First-principles data

Compound	Space group	System	experiment	Method	Remark	Result
ditungsten boride	I4/mcm	-	-	DFT-PBE	-	N(E) within ~0.2 eV of E_F 0.581 states/eV per atom
Cd3ZnSe3S	Pm	-	-	DFT-PBE	-	density ρ 5.143 g cm⁻³; average nearest-neighbor distance 2.531 Å; a-axis length 6.017 Å; b-axis lattice constant 4.241 Å; c-axis length 8.498 Å; angle between the a and c axes of the conventional cell 90.12 deg
PbFCl-type BaFCl(100) surface	-	4.4-Å-thick slab	-	DFT-PBE	-	electron affinity (EA) 1.79 eV
ruthenium nickel silicide RuNiSi2	Pmn21	(010) slab, 5.5-Å-thick slab	-	DFT-r2SCAN	-	average nearest-neighbor distance 2.315 Å; film thickness measured between the outermost atomic centers 4.461 Å; minimum interatomic distance 2.281 Å
Ge2C3	R3m	2D form, number of layers: 2	-	rev-vdW-DF2	doubtful	cleavage energy E_cl 0.47 J/m2
intermetallic W2Mo(010) surface	Fmmm	6.7-Å-thick slab	-	DFT-PBE	doubtful: it includes the strain energy of another functional's geometry	surface energy per unit area 3.25 J/m2
intermetallic AuGa	C2	-	AuGa (Pnma): volume = 17.14 Å³/atom (diffraction)	DFT-PBEsol	-	atomic volume 18.5 Å³/atom
aluminium chloride	C2/m	2D form, number of layers: 3	-	PBE+D3(BJ)	-	cleavage energy E_cl 0.19 J/m2